Experiment gives unstrained Co0.75Mn0.25 (alloy, Fm-3m) a saturation moment per atom of 0.5 μB (magnetisation). MnCo3 [Pm-3m] (on the lattice of TiCo3) was studied in SCAN, where its net moment equals 2.24 μB per atom. Within PBE+D3(BJ), Re2V2S7Te [P3m1] is found to have a net moment of 0.10 μB per atom. PbVO3 [P4mm] (+2.25% biaxial strain in the (001) plane) was studied in hybrid DFT (HSE06), where its net moment equals 0.00 μB per atom. Within DFT (LDA), MnFe2Pt9 [P4/mmm] (on the lattice of MnFe2Ni9) is found to have a net moment of 0.00 μB per atom. FeLiAs2O7 [C2, monoclinic] (on the lattice of LiScAs2O7) was studied in vdW-DF-C09, where its net moment equals 0.45 μB per atom. NbWTiVO8 [Cm] was studied in DFT-PBE, where its net moment equals 0.14 μB per atom. Within DFT-PBEsol, Ba2SrIrO6 [Fm-3m] (-3% uniaxial strain along [001]) (remark: not the ground state; doubtful) is found to have a net moment of 0.26 μB per atom. Within DFT-PBE, a 2D sheet of VSe2 (+1.5% uniaxial strain along a shortest lattice vector) (remark: doubtful) is found to have a net moment of 0.25 μB per atom.